Calculations on LaLuY2O6 in Pm with r2SCAN+D3(BJ) yield an average high-frequency dielectric constant of 4.242 and a direction-averaged n(0) of 2.060.
When GeO2 (P42/mnm) is measured, the electronic permittivity is 4.1 (in the basal plane) and the refractive index is 2.016 (crystalline, 6-coordinated Ge, at 589 nm, mean over crystal directions if anisotropic). When GeO2 (hexagonal, P3121) is measured, the size of the birefringence is 0.04. With LDA, we obtain for rutile GeO2 an average high-frequency dielectric constant of 4.316, a direction-averaged n(0) of 2.078 and a double refraction (n_e − n_o) of 0.071.
With AK13, we obtain for CsTlTe in P3m1 an average high-frequency dielectric constant of 5.065 and a direction-averaged n(0) of 2.251.
With r2SCAN, we obtain for Mg3BeH4F4 in C2 an average high-frequency dielectric constant of 1.779 and a direction-averaged n(0) of 1.334.
Calculations on Sn2TiHfC4 in P3m1 with PBEsol (remark: doubtful) yield an average high-frequency dielectric constant of 12.24 and a direction-averaged n(0) of 3.499.
Calculations on Ba2In2O5 in I-42m with PBEsol+D3(BJ) yield an average high-frequency dielectric constant of 4.616, a direction-averaged n(0) of 2.148 and a double refraction (n_e − n_o) of -0.040.
With r2SCAN+D3(BJ)-ATM, we obtain for CsTaO3 in Pm-3m an average high-frequency dielectric constant of 5.688, a direction-averaged n(0) of 2.385 and a double refraction (n_e − n_o) of 0.000.
With r2SCAN+D3(BJ), we obtain for Ca3SrTaNbO9 in P3m1 an average high-frequency dielectric constant of 3.632, a direction-averaged n(0) of 1.906 and a double refraction (n_e − n_o) of -0.142.
With PBEsol, we obtain for TiZnO3 in Cmc2_1 (uniaxially strained by +3% along [010], zero transverse strain) an average high-frequency dielectric constant of 5.986 and a direction-averaged n(0) of 2.447.
With PBEsol, we obtain for Rb4Au2HCl in P2/m an average high-frequency dielectric constant of 3.444 and a direction-averaged n(0) of 1.856.
Calculations on CdSr2O3 in I4/mmm (at 8 GPa) with PBEsol yield an average high-frequency dielectric constant of 4.739, a direction-averaged n(0) of 2.177 and a double refraction (n_e − n_o) of 0.010.
With PBEsol, we obtain for BeZnSeTe in R3m (+3% uniaxial strain along [1-100]) (remark: doubtful) an average high-frequency dielectric constant of 7.578 and a direction-averaged n(0) of 2.753.
Calculations on Bi2O2S in Pnnm (at 16 GPa) with r2SCAN yield an average high-frequency dielectric constant of 9.835 and a direction-averaged n(0) of 3.136.
Calculations on Sc2Se2Te in Immm with PBEsol (remark: doubtful) yield an average high-frequency dielectric constant of 12.47 and a direction-averaged n(0) of 3.532.
Calculations on Zn2HgBeMg2Te3S3 in P1 with r2SCAN yield an average high-frequency dielectric constant of 6.433 and a direction-averaged n(0) of 2.536.
With r2SCAN+D3(BJ), we obtain for Li3Cl2At in Imm2 (-1.2% biaxial strain in the (001) plane) an average high-frequency dielectric constant of 2.904 and a direction-averaged n(0) of 1.704.